{"compound": "SrWO4", "space_group": "I41/amd", "system": "on the lattice of BaWO4", "method": "DFT (PBEsol)", "bulk modulus [GPa]": 30, "measured": "unstrained SrWO4 (I41/a): bulk modulus 64 GPa"}
{"compound": "C14H8S2", "space_group": "P2_1/c, no. 14", "method": "r2SCAN+D3(BJ)", "bulk modulus [GPa]": 12}
{"compound": "Mg1 O3 Ti1", "space_group": "R32, no. 155", "system": "R32-ordered, unlike-pair fraction 12%", "method": "MACE-MPA-0 (machine-learned potential)", "bulk modulus [GPa]": 102, "measured": "Mg1 O3 Ti1 (R-3): bulk modulus 161 GPa (single crystal, high-pressure single-crystal X-ray diffraction)"}
{"compound": "C6F4BrNO", "space_group": "P21", "method": "rVV10", "bulk modulus [GPa]": 12}